Formula & Symmetry & System & Method & Remark & Result & experimental value \\
\hline
Pd$_{3}$Co$_{11}$ & P3m1 & - & MACE-MPA-0 (machine-learned potential) & - & elastic constant C44 72.39 GPa; Poisson's ratio (Hill average) 0.300; longitudinal speed of sound in a polycrystal 5.697 km/s; transverse speed of sound in a polycrystal 3.045 km/s; elastic Debye temperature 441.9 K & - \\
AlGd$_{3}$Ge & Pm$\bar{3}$m & - & PBE & - & energy of formation -0.1 eV/atom & - \\
In$_2$GaAlN$_4$ & P3m1 & pressurized to 3 GPa & PBE & - & calculated smallest direct gap 0.596 eV & - \\
Ni & P6$_{3}$/mmc & - & PBEsol & - & density of states at the Fermi level 1.740 states/eV per atom; mean Fermi velocity 2.174 10⁵ m/s; spin polarisation near the Fermi level -79.63 %; largest spin moment on one atom 0.643 μB & Ni (Fm-3m): ordered moment 0.6 μB (for Ni, reduced to saturation at 0 K) \\
AlScO$_{3}$ & R3c & uniaxially strained by -2.4% along [0001] & PBEsol & without LO-TO splitting & top optical phonon 717 cm-1 & - \\
Ti$_{2}$VZrSi$_{4}$ & Pmmm & - & PBEsol & - & density 4.954 g/cm³; mean distance to the nearest neighbour 2.602 Å; lattice constant a 3.592 Å; lattice constant b 4.290 Å; lattice constant c 7.620 Å; mean distance from the V site to its 12 nearest neighbours 2.781 Å & - \\
Zr$_{3}$Hf$_{2}$O$_{10}$ & R$\bar{3}$m & uniaxially strained by -3% along [0001] & PBE & - & mean transverse strain 1.183 % & - \\
Cr$_{4}$TiC$_{5}$ & R$\bar{3}$m & - & PBEsol & - & net moment 0.4 μB/atom & - \\
cubic K$_{2}$TeCl$_{6}$ & - & - & GW (G0W0@PBE) & - & calculated smallest direct gap 4.336 eV & - \\
TiTaO$_{4}$ & Cmmm & - & PBE & - & energy of formation -2.9 eV/atom & - \\
GaInCu$_{2}$O$_{4}$ & P$\bar{3}$m1 & - & AM05 & - & elastic constant C33 405.7 GPa; elastic constant C44 23.22 GPa; Poisson's ratio (Hill average) 0.360; longitudinal speed of sound in a polycrystal 5.626 km/s; transverse speed of sound in a polycrystal 2.630 km/s; elastic Debye temperature 381.4 K & - \\
BaCaTi2O6 & P4/mmm & -1.2% biaxial strain in the (110) plane & LDA & - & lattice constant a 3.872 Å; lattice constant c 7.647 Å; density 5.347 g/cm³; mean distance to the nearest neighbour 2.064 Å; shortest distance from Ba to its first shell of neighbours 2.711 Å; longest distance from Ba to its first shell of neighbours 2.799 Å & - \\